Simulation summary

* IrK3O5 (space group C2/m): HSE06 computed band gap Eg 2.3 eV
* Ir6N3Pt3Ti7 (space group Pm-3m): r2SCAN mass density 13.99 g/cm^3, energy relative to competing phases 238 meV atom⁻¹, E_coh 6.61 eV per atom, N(EF) 0.44 per eV per atom
* (0001)-oriented Au3CaCd2 surface (space group P63/mmc), same facet, different termination: r2SCAN work function 4.1 eV
* K5Mo4O16Sb (space group P1), spin polarization neglected: r2SCAN mass density 3.15 g/cm^3, E_coh 5.00 eV per atom
* Cu3VO4 (space group P-1): r2SCAN+U computed band gap Eg 0.1 eV; vs experiment: Cu3VO4 (I-42m): optical gap 1.17 eV (roughly, at an unstated temperature, by diffuse reflectance, on a powder)
* CaMgSe2 (space group R-3m): r2SCAN mass density 3.98 g/cm^3, energy relative to competing phases 27 meV atom⁻¹, E_coh 4.08 eV per atom
* Sr2PdHO2 (space group Immm), (110) surface: r2SCAN+rVV10 E_surf 0.9 J/m²
* BO4V (space group C2221): r2SCAN formation energy -2.5 eV per atom
* GdNbO4 (space group I41/amd): r2SCAN G 44 GPa, Young's modulus (Y) 118 GPa
* KSi (space group P-43n): the study of doping limits (r2SCAN, against HSE06's band edges) p-type Fermi-level pinning energy above the valence-band maximum -0.07 eV, n-type doping limit below the conduction band minimum 0.10 eV, lower of the n-type and p-type doping limits -0.07 eV
* Co2Ni2Pt5 (space group P4/mmm): r2SCAN magnetization M 0.9 Bohr magnetons per atom
* C2Cl2Zr3 (space group R-3m): r2SCAN formation energy -1.5 eV per atom
* (211)-oriented B2 CoTi surface (space group Pm-3m): r2SCAN work function 3.7 eV
* SbSi2TeZr2 (space group P21/m): r2SCAN G 78 GPa, Young's modulus (Y) 186 GPa
* (0001)-oriented Ge3Sc5 surface (space group P63/mcm): r2SCAN (remark: on (0001), next to Sc) r2SCAN activation energy for dissociation of adsorbed CH4 0.96 eV, r²SCAN barrier height Eb for dissociative chemisorption of gaseous CH4 0.60 eV, r2SCAN energy of CH4 fragments coadsorbed on neighboring sites -0.65 eV, r2SCAN transition-state energy for CH4 dissociation 0.60 eV
* FeNi2Te (space group Cmcm): r2SCAN G 24 GPa, Young's modulus (Y) 65 GPa
* (100)-oriented Hf5N8Th surface (space group P4332): r2SCAN E_surf 1.4 J/m²
* O12V5 (space group P21/c): r2SCAN+U (remark: the magnetic order is undecided) maximum local moment m_max 0.69 μ_B, μ_0M_s 0.05 T, E(lowest non-FM order) − E(FM) 0.0 meV per magnetic atom
* Hf5N10Sr2Th3 (space group C2/m): r2SCAN weighted surface energy of the Wulff shape 1.05 J/m², surface area fraction of the dominant form on the equilibrium crystal shape 59 %, flatness of the Wulff polyhedron 1.37, elongation of the equilibrium morphology 1.06, equilibrium morphology sphericity 0.79, formation energy of a 5 nm nanoparticle -1.569 eV per atom
* stillwellite-type BBaO5P, neutral B monovacancy, B-rich conditions: r2SCAN energy of formation 9.2 eV
* BCNa (space group P63/mmc): HSE06 computed Eg (direct) 1.97 eV
* Na2CaPd2 (space group Immm): r2SCAN formation energy -0.3 eV per atom
* ferberite (FeWO4) (space group P2/c): r2SCAN+U formation energy -2.0 eV per atom; vs experiment: formation enthalpy -274.1 kcal/mol (298 K)
* BiNaNiO6Te (space group P21): r2SCANh magnetization M 0.0 Bohr magnetons per atom